Simulation summary

| Compound | Space group | Case | Theory | Remark | Theoretical energy gap [eV] | experiment |
|---|---|---|---|---|---|---|
| germanium diselenide (GeSe<sub>2</sub>) | Fdd2, orthorhombic | (100) in-plane biaxial strain of +2.4% | TASK | - | 2.44 | unstrained GeSe2 (amorphous, glass): optical gap 2.24 eV (approximate) |
| ordered Mg<sub>0.8</sub>Zn<sub>0.2</sub>Se<sub>0.2</sub>Te<sub>0.8</sub> | Cm, monoclinic | (001) in-plane biaxial strain of +0.75% | TASK | - | 3.72 | - |
| Ti<sub>3</sub>PtS<sub>8</sub> | R-3m, rhombohedral | under 4.5 GPa | HSE06+D3(BJ) | - | 0.50 | - |
| C<sub>6</sub>H<sub>2</sub>B<sub>2</sub>Cl<sub>2</sub>Se<sub>4</sub> | P-1, triclinic | (001) in-plane biaxial strain of -3% | DD-r²SCANH | - | 4.90 | - |
| Nb<sub>3</sub>TiN<sub>3</sub> | Immm, orthorhombic | - | DFT-r2SCAN | - | 0.00 | - |
| La<sub>6</sub>IrO<sub>12</sub> | R-3, rhombohedral | biaxially strained by +3% in the (0001) plane, cell otherwise fixed | mBEEF | - | 0.96 | - |
| Ni<sub>2</sub>AuSn | Amm2, orthorhombic | - | DFT-HSE06 | - | 0.00 | - |
| C<sub>8</sub>H<sub>10</sub>N<sub>2</sub>O<sub>6</sub> | P1, triclinic | - | M11 | - | 9.77 | - |
| ordered Hg<sub>0.25</sub>Cd<sub>0.75</sub>Se<sub>0.25</sub>Te<sub>0.75</sub> | Cm, monoclinic | - | DFT-HSE06 | - | 0.88 | - |
| Cs<sub>2</sub>LaInI<sub>6</sub> | P4/mmm, tetragonal | - | DFT-PBEsol | - | 0.00 | - |
| ordered Sr<sub>2.5</sub>Ca<sub>0.5</sub>Al<sub>2</sub> | P4/mmm, tetragonal | - | DFT-PBEsol | - | 0.00 | - |
| Ta<sub>8</sub>V | I4/mmm, tetragonal | - | optB88-vdW | - | 0.00 | - |
| arsenic trisulfide (As<sub>2</sub>S<sub>3</sub>) | P-1, triclinic | (001) in-plane biaxial strain of +1% | PBE0 | - | 3.55 | unstrained As2S3 (amorphous): optical gap 2.26 eV (298 K, photon energy where absorption coefficient is 100 cm-1) |
| Si<sub>2</sub>H<sub>2</sub>Cl<sub>4</sub> | P2<sub>1</sub>/c, monoclinic | +1% [001] uniaxial strain | RS-DDH | - | 7.47 | - |
| Fe2Co9Pd | P3m1 | - | DFT-r2SCAN | - | 0.00 | - |
| GdPd<sub>3</sub>B | Pm-3m, cubic | - | DFT-PBEsol | - | 0.00 | - |
| chlorothiazide form I (C<sub>7</sub>H<sub>6</sub>ClN<sub>3</sub>O<sub>4</sub>S<sub>2</sub>) | - | biaxially strained by +1.5% in the (001) plane, cell otherwise fixed | DD-r²SCANH | - | 6.28 | - |
| ordered Zr<sub>0.5</sub>Ti<sub>0.5</sub>Te<sub>2</sub> | P2/m, monoclinic | (100) in-plane biaxial strain of -1.2% | HSE06+D3(BJ) | - | 0.00 | - |
| Rh2PbAs | Pmc21 | on the lattice of Rh2GeAs | HSE12 | - | 0.00 | - |
| Sr<sub>4</sub>Zr<sub>3</sub>O<sub>10</sub> | I4/mmm, tetragonal | - | DFT-HSE06 | - | 4.81 | - |
| Zn2Al2N2SO | Pm | on the lattice of Zn2Ga2N2SO | PBE0-1/3 | - | 3.37 | - |
| Mg2GeSe4 | Fd-3m | +0.75% biaxial strain in the (001) plane | DFT (LDA) | - | 0.00 | unstrained Mg2GeSe4 (orthorhombic, Pnma): band gap 2.02 eV (single crystal) |
| 2H-tungsten diselenide | - | - | GFN1-xTB (tight binding) | - | 1.35 | band gap 1.2 eV (2H, bulk, indirect) |
| Na<sub>3</sub>Mn<sub>2</sub>BiO<sub>6</sub> | C2/m, monoclinic | under 5 GPa | DFT-PBEsol | - | 0.97 | - |
| TaNi<sub>7</sub> | P-6m2, hexagonal | - | PBEsol+DMFT | - | 0.00 | - |
| ordered Ga<sub>0.875</sub>Al<sub>0.125</sub>Te<sub>0.125</sub>Se<sub>0.875</sub> | P3m1, trigonal | under 1 GPa | PBEsol+D3 | - | 0.71 | - |
| TiTe2 | P63mc | on the lattice of ZrTe2 | DFT (LDA) | - | 0.00 | unstrained TiTe2 (P-3m1): band gap 0 eV (metallic, no gap) |
| CSe2 | R-3c | - | DD-RSH-CAM | - | 3.93 | - |
| C6H3Cl3 | C2/c | - | HSEsol | - | 4.79 | - |
| CuGaTe2 | Pm | - | r²SCAN+D3(BJ) | doubtful: the gap is so narrow that the bands may be crossed or inverted | 0.02 | CuGaTe2 (phase not stated): band gap 1.23 eV (298 K, direct) |
| TaMoNiAl9 | R3 | at 5 GPa | DFT-PBEsol | - | 0.00 | - |
| MnSb2O6 | P-31m | - | DFT-HSE06 | - | 2.37 | MnSb2O6 (P321): band gap 1.78 eV (nanostructure, photoacoustic spectroscopy) |